Computed values

crystal  symmetry  case  method  remark  result  experimental value
Pb₂Co  Fddd, no. 70  -  GGA-PBEsol  -  V/N 20.4 Å3/atom  -
Rh₂FeHf₃  P4/mmm, no. 123  -  AM05  doubtful  total magnetic moment per atom 0.13 μB/atom  -
Sb4S3Se2Te  P3m1  -0.75% uniaxial strain along [1-100]  BEEF-vdW  -  energy difference ΔE with respect to the unstrained lattice 0.307 meV/atom; uniaxial stress σ (positive in tension) -0.444 GPa  -
VZrSi₂O₇  C2, no. 5  magnetic ordering: ferromagnetic  mBEEF  -  total magnetic moment per atom 0.27 μB/atom  -
SnW₄V₄  Imm2, no. 44  at 8 GPa  MACE-MPA-0 (machine-learned potential)  -  V/N 15.0 Å3/atom  -
Sn₄GeSi₇  P3m1, no. 156  -  GGA-PBEsol  -  E_f 0.16 eV/atom  -
VSrI₄  P2/m, no. 10  -  rev-vdW-DF2  -  total magnetic moment per atom 0.50 μB/atom  -
Al₂Ni₂Pd₂TiHf  Pmn2₁, no. 31  ε_biax = +2% in the (001) plane  r²SCAN  -  lattice parameter a 4.427 angstrom; cell length b 8.888 angstrom; cell parameter along the c axis 5.964 angstrom; ρ 8.641 g/cm3; average nearest-neighbor distance 2.611 angstrom; shortest Al–X distance (X in the first shell) 2.597 angstrom  -
Hf2FeN  P63/mmc  -  GGA-PBEsol  -  E_f -0.87 eV/atom  -
W5Ir  Cmmm  -  HSE06  -  density of states within about 0.2 eV of the Fermi energy 0.752 states/eV per atom  -
C₅H₅NO₃S  P2₁/c, no. 14  at 6 GPa  HSE06+D3  -  theoretical energy gap 4.16 eV  -
Sn₄AuPd₅  Immm, no. 71  -  r²SCAN  -  V/N 19.3 Å3/atom  -
Zn₆Ni₅Mn  Immm, no. 71  -  GGA-PBEsol  -  theoretical energy gap 0.00 eV  -
Sn₃AgAu₄Eu₂  P4̄m2, no. 115  -  HSE06  -  V/N 24.5 Å3/atom  -
CuCo₃WTa  R3m, no. 160  -  HSE06  -  total magnetic moment per atom 1.29 μB/atom  -
Ta₃Hf₂Cr₃C₈  P2/m, no. 10  under uniaxial strain of +4.5% in the [001] direction  PBEsol+DMFT  -  largest screened d-shell local moment in the paramagnetic phase 1.315 μB; largest unscreened (instantaneous) d-shell local moment 2.258 μB; effective mass enhancement 2.360  -
SrV10O15  Cmce  -  GAM  doubtful: the cell isn't fully relaxed  total magnetic moment per atom 0.85 μB/atom  -
Li₄OBr₂  I4/mmm, no. 139  ε_biax = -1% in the (110) plane  AM05  -  V/N 14.9 Å3/atom  -
Y₄SeTe₂  R3̄m, no. 166  -  SG4  -  density of states within about 0.2 eV of the Fermi energy 0.882 states/eV per atom  -
AlIn₃N₃Sb  P3m1, no. 156  -  rev-vdW-DF2  -  E_f -0.24 eV/atom  -
Cs2NaVClF5  I4mm  spins alternating (001) planes  HSEsol  -  largest local spin magnetic moment μ_spin 1.863 μB  -
L12 Pd₃Ti  Pm3̄m, no. 221  -  BLYP  -  E_f -0.62 eV/atom  Pd3Ti (P63/mmc): formation enthalpy -260 kJ/mol, or -0.674 eV per atom
Zr₂Hf₂CN₃  P3m1, no. 156  -  r²SCAN+rVV10  -  density of states within about 0.2 eV of the Fermi energy 0.245 states/eV per atom  -
C4H4O2  P21  -  HSE06+D3  -  shortest C–X distance (X in the first shell) 1.091 angstrom; maximum first-shell C–neighbour separation r_max 1.429 angstrom  -